DFT results

Q: What does rVV10 give for W4Se3S3Te2 in P1, no. 1 (remark: doubtful: it relaxed to a cell whose proportions differ from the given one's by over 8%)?
A: The electron effective mass is 0.54 m_e.

Q: What does DFT (LDA) give for CaZn2GaSi in I4mm (remark: without LO-TO splitting)?
A: The top zone-centre optical mode is 387 cm-1.

Task: estimate the SevenNet-l3i5 (machine-learned potential) result for SrCaAuGa in R3m, no. 160 (remark: without LO-TO splitting).
Answer: top zone-centre optical mode 169 cm-1

Q: What does DFT-PBEsol give for rutile-type IrO2?
A: The E_f is -0.88 eV atom⁻¹.
In experiments on it, the formation enthalpy is -240.2 kJ/mol.

Q: What does GFN1-xTB (tight binding) give for SnSi3 in P-4m2, no. 115 (uniaxial [100] strain of +1.5%)?
A: The average volume per atom is 24.2 Å³ per atom.

Task: estimate the LAK result for SrCa2AuN in P4/mmm, no. 123.
Answer: mean density of states in a window of roughly ±0.2 eV centred on E_F 0.509 states/eV per atom

Task: estimate the rSCAN result for SrMgSi in P42/mmc, no. 131.
Answer: mean density of states in a window of roughly ±0.2 eV centred on E_F 0.172 states/eV per atom

Task: estimate the DFT-PBEsol result for Fr2AgGaF6 in Fm-3m, no. 225 (biaxially strained by +1.5% in the (111) plane).
Answer: average volume per atom 17.6 Å³ per atom

Q: What does DFT-PBEsol give for B1 TaC (uniaxial [110] strain of +4.5%) (remark: doubtful)?
A: The strain energy E_s is 30.75 meV per atom.

Task: estimate the MACE-MPA-0 (machine-learned potential) result for MoWO5 in Amm2, no. 38.
Answer: average volume per atom 14.3 Å³ per atom

Q: What does DFT-PBEsol give for CsPbGaCl6 in P312, no. 149?
A: The elastic stiffness coefficient c33 is 13.56 GPa, the elastic stiffness coefficient c44 is 5.77 GPa, the Poisson's ratio from the Hill-averaged bulk and shear moduli is 0.369, the v_L (polycrystal) is 2.436 km/s, the S-wave velocity of the polycrystalline material is 1.109 km/s and the elastic-constant Debye temperature T_D is 114.5 K.

Q: What does PET-MAD-S 1.6+D3(BJ) (machine-learned potential) give for 3R-GaSe (uniaxial [11-20] strain of -0.8%) (remark: without LO-TO splitting)?
A: The top zone-centre optical mode is 306 cm-1.
Experiment gives unstrained GaSe (γ, R3m) a highest zone-centre phonon of 307.4 cm⁻¹ (single crystal, 298 K, A1 mode, Raman scattering).

Q: What does DFT-r2SCAN give for Sc2CS in P63/mmc?
A: The mean density of states in a window of roughly ±0.2 eV centred on E_F is 0.025 states/eV per atom.

Q: What does DFT-PBEsol give for Ca2MgPAs in Cmc21, no. 36 (biaxially strained by +0.8% in the (010) plane) (remark: without LO-TO splitting)?
A: The top zone-centre optical mode is 346 cm-1.

Task: estimate the DFT-PBEsol result for MgTiAu2Si2 in P-6m2, no. 187.
Answer: mean density of states in a window of roughly ±0.2 eV centred on E_F 0.427 states/eV per atom, spin polarization near E_F 15.61 %, G_VRH 62.86 GPa, Young's modulus (Voigt–Reuss–Hill average) 161.5 GPa, elastic stiffness coefficient c11 236.0 GPa and elastic stiffness coefficient c12 121.3 GPa

Task: estimate the vdW-DF-C09 result for Rh2ZnB2 in I4/mmm.
Answer: mean density of states in a window of roughly ±0.2 eV centred on E_F 0.245 states/eV per atom

Task: estimate the DFT-PBEsol result for Al2CTe in I-42d, no. 122 (remark: doubtful).
Answer: one-third of the trace of the high-frequency dielectric tensor 9.606 and direction-averaged n(0) 3.099

Q: What does DFT-PBEsol give for Rb2CaCl2I2 in I4/mmm, no. 139 (biaxially strained by +1% in the (001) plane) (remark: without LO-TO splitting)?
A: The top zone-centre optical mode is 258 cm-1.

Q: What does DD-RSH-CAM give for rhombohedral Ca3SiO5 in R3m, no. 160 (biaxially strained by -2.4% in the (10-10) plane)?
A: The computed direct band gap is 6.674 eV.

Q: What does DFT-r2SCAN give for InGa4P2Sb3 in R3m, no. 160 (at a pressure of 2 GPa)?
A: The lattice constant a is 4.169 angstrom, the c-axis lattice parameter is 51.10 angstrom, the ρ_calc is 5.317 g/cm^3, the average nearest-neighbor distance ⟨d_NN⟩ is 2.474 angstrom, the minimum first-shell coordination distance d_min of In is 2.547 angstrom and the maximum distance from In to its first-shell neighbors is 2.802 angstrom.

Task: estimate the DFT-PBEsol result for LiGaTe2 in P-4m2, no. 115.
Answer: bulk modulus 32 GPa

Task: estimate the DFT-PBEsol result for Cd4SSe3 in R3m, no. 160 (+2% biaxial strain in (0001), no Poisson relaxation).
Answer: computed direct band gap 0.475 eV

Q: What does DFT-HSE06 give for cubic Nb3Sn?
A: The E_f is -0.27 eV atom⁻¹.
In the lab, NbSn0.3333 (alloy, Pm-3n) shows a formation enthalpy of -21.59 kJ/mol, or -0.1678 eV/atom (298 K, Knudsen effusion mass spectrometry at high temperature).

Q: What does B3LYP+SOC give for FrPbF3 in R3c, no. 161?
A: The computed electronic band gap is 4.18 eV.